DFT results

B2NP (space group R3m, rhombohedral), ε_biax = -1.6% in the (0001) plane
functional: LDA
wavenumber of the lowest-lying optical phonon at the Brillouin zone centre (negative if imaginary): 293.5 cm^-1

K2AgF4 (potassium tetrafluoroargentate(II)) (space group I4/mmm, tetragonal)
functional: r2SCAN
ΔHf: -2.3 eV atom⁻¹

δ′-NbN (space group P63/mmc), +0.8% biaxial strain in the (0001) plane
functional: PBEsol
unit cell dimension a: 2.981 Å
cell length c: 5.480 Å
density: 8.418 g/cc
average distance from each atom to its closest neighbor: 2.200 Å
minimum first-shell coordination distance d_min of N: 2.200 Å
maximum first-shell bond length around nitrogen: 2.200 Å
expt.: unstrained NbN (hexagonal): density = 8.43 g/cm³; unstrained NbN (δ', P63/mmc): a = 2.97, c = 5.55 Å

AlN (aluminium nitride)
functional: r2SCAN
elastic stiffness constant C13: 105.8 GPa
elastic stiffness constant C33: 387.1 GPa
elastic stiffness constant C44: 124.4 GPa
VRH Poisson's ratio: 0.239
empirical Vickers hardness estimate: 20.23 GPa
polycrystalline longitudinal sound velocity: 10.92 km/s
expt.: C13 = 99 GPa, C33 = 395 GPa (hexagonal, single crystal, 298 K), C44 = 118 GPa (hexagonal, single crystal, 298 K), Poisson's ratio = 0.234 (ceramic, sample density 3.254 g/cm3), Knoop hardness = 11.77 GPa (wurtzite, 300 K), longitudinal speed of sound = 10.79 km/s (ceramic, average over several tests, plate impact tests)

SiGe (space group Pmma, orthorhombic), ε_biax = +2.4% in the (100) plane
functional: Tersoff (force field)
ΔE vs. the undeformed cell: 13.54 meV per atom
avg. in-plane stress (+ = tension): 4.092 GPa

Ga3SbN4 (space group Amm2)
functional: GFN1-xTB (tight binding)
remark: doubtful: it relaxed to a cell whose proportions differ from the given one's by over 8%; without LO-TO splitting
top zone-centre optical mode: 590 cm^-1

MnCr2O4 (manganese(II) chromite) (space group F-43m, cubic), ε_biax = -1% in the (001) plane
functional: PBEsol+U
largest atomic spin magnetic moment: 4.542 μ_B

B2 CoGa (space group Pm-3m, cubic)
functional: r2SCAN
N(E) within ~0.2 eV of EF: 0.518 states/eV per atom
⟨vF⟩: 2.615 10⁵ m/s

AgNa2N (space group P4/mmm, tetragonal)
functional: PBEsol
density: 2.990 g/cc
average distance from each atom to its closest neighbor: 2.210 Å
unit cell dimension a: 4.809 Å
cell length c: 4.031 Å
average distance from the Na site to its 2 nearest neighbors: 2.405 Å

WMoSe4, two-dimensional (2D) nanosheet, isotropic in-plane strain of +3%
functional: LDA
IP: 5.6 eV

Pb2RuSnO6 (space group P4/mmm)
functional: PW91
calculated VBM–CBM gap: 0.0 eV

Pb2ZrTiO6 (space group P4mm)
functional: LDA
remark: doubtful: it includes the strain energy of another functional's geometry
ΔHf: -2.7 eV atom⁻¹

Sr2ZrSnO6 (space group Fm-3m, cubic)
functional: PBEsol
average volume per atom: 14 Å³/atom

WMo3SeTe7 (space group Pm), +2.4% biaxial strain in the (001) plane
functional: r²SCAN+D3(BJ)
N(E) within ~0.4 eV of EF: 0.341 states/eV per atom
avg. in-plane stress (+ = tension): 3.464 GPa

LiO (dilithium peroxide) (space group P-62m, hexagonal)
functional: HSE06@PBE
calculated VBM–CBM gap: 4.3 eV
expt.: LiO (P63/mmc): optical gap = 3.0 eV (powder, 295 K, UV/Vis diffuse reflectance)

InScAl2N4 (space group P-42m, tetragonal)
functional: SevenNet-0 (machine-learned potential)
wavenumber of the lowest-lying optical phonon at the Brillouin zone centre (negative if imaginary): 165.9 cm^-1

Zr2O3S (space group Pmm2, orthorhombic), ε_biax = +2% in the (001) plane
functional: PBE
reciprocal of the direction-averaged inverse hole effective mass: 0.686 m_e
ΔE vs. the undeformed cell: 8.201 meV per atom
avg. in-plane stress (+ = tension): 3.984 GPa

HfZrTi2Se8 (space group C222, orthorhombic), ε_biax = -2.25% in the (010) plane
functional: GFN1-xTB (tight binding)
ΔE vs. the undeformed cell: 11.72 meV per atom
avg. in-plane stress (+ = tension): -3.159 GPa

ZrTaNb4N6 (space group C2/m, monoclinic), +2% equibiaxial strain in (100), other strain components zero
functional: PBEsol
N(E) within ~0.4 eV of EF: 0.335 states/eV per atom
ΔE vs. the undeformed cell: 17.87 meV per atom
avg. in-plane stress (+ = tension): 13.11 GPa

alpha-caesium lead bromide, strained +1.5% in shear between [110] and [001]
functional: CHGNet 0.3.0+D3(BJ) (machine-learned potential)
ΔE vs. the undeformed cell: 0.024 meV per atom
τ_shear: 0.014 GPa

Mo2Ir (space group Fm-3m, cubic), lattice fixed to that of Mo2Co
functional: PBEsol
average distance from each atom to its closest neighbor: 2.454 Å
average distance from the Ir site to its 8 nearest neighbors: 2.454 Å

PdFeGaAl (space group P4mm, tetragonal)
functional: LAK
remark: doubtful: it includes the strain energy of another functional's geometry
ΔHf: -0.2 eV atom⁻¹

Ni2AlFe (space group P4/mmm, tetragonal)
functional: revPBE
magnetization M: 0.8 μB per atom

Hf2ZrO6 (space group P-3m1, trigonal), at a pressure of 5 GPa
functional: HSE06@PBE
calculated VBM–CBM gap: 5.6 eV